{"compound": "monoclinic ZrS2", "space_group": "P2_1/c", "system": "(001) surface plane, film thickness 15.6 Å", "method": "PBE", "remark": "doubtful: it includes the strain energy of another functional's geometry", "γ_surf [J/m^2]": 0.79}
{"compound": "rhombohedral Zn2PBr", "space_group": "R3m", "system": "freestanding sheet, 2 monolayers", "method": "PBE+D2", "remark": "doubtful", "E_vac − E_CBM [eV]": 4.02}
{"compound": "hexagonal Ge", "space_group": "P6_3/mmc", "method": "PBEsol", "electronic density of states near the Fermi level (within about 0.2 eV) [states/eV per atom]": 0.436, "Fermi velocity averaged over the Fermi surface [10⁵ m/s]": 12.61}
{"compound": "CaCu2Si2", "space_group": "I4/mmm", "system": "(100) surface, 6.1 Å film", "method": "r2SCAN", "remark": "doubtful: it includes the strain energy of another functional's geometry", "γ_surf [J/m^2]": 1.34}
{"compound": "NbSSe", "space_group": "P-3m1", "method": "vdW-DF-cx", "calculated bandgap [eV]": 0.00}
{"compound": "α-Ga", "system": "(010) surface plane, film thickness 7.6 Å", "method": "r2SCAN+D3(BJ)", "remark": "doubtful: it includes the strain energy of another functional's geometry", "γ_surf [J/m^2]": 1.16, "experiment": "Ga (Cmce): mean surface energy = 0.767 J/m² (283 to 293 K)"}
{"compound": "orthorhombic ordered Cd0.5Hg0.5S", "space_group": "Pca2_1", "system": "(100) surface plane, film thickness 10.8 Å", "method": "PBE", "calculated bandgap [eV]": 1.16}
{"compound": "monoclinic ordered CaW0.5Mo0.5O4", "space_group": "C2", "method": "HSE06@PBE", "calculated widest DOS gap near the Fermi level EF [eV]": 5.415, "calculated energy separation between the highest filled and lowest empty states [eV]": 5.415}
{"compound": "orthorhombic TiWN2", "space_group": "Imm2", "method": "r2SCAN", "cell volume per atom [Å3/atom]": 9.8}
{"compound": "rhombohedral ordered Cd0.5Zn0.5Se", "space_group": "R3m", "system": "(11-20) surface plane, film thickness 6.2 Å", "method": "AM05", "calculated bandgap [eV]": 1.96, "experiment": "bulk Cd0.5Zn0.5Se (alloy, F-43m): band gap = 2.1 eV (experimental value quoted from Adachi's 2009 compilation)"}
{"compound": "trigonal PdTeSe", "space_group": "P3m1", "method": "LDA", "lattice parameter a [Å]": 3.879, "c lattice constant [Å]": 4.830}
{"compound": "Ba2LaNbO6", "space_group": "C2/m", "system": "(010) surface, 6.1 Å film", "method": "PBE", "VBM depth below vacuum [eV]": 4.57}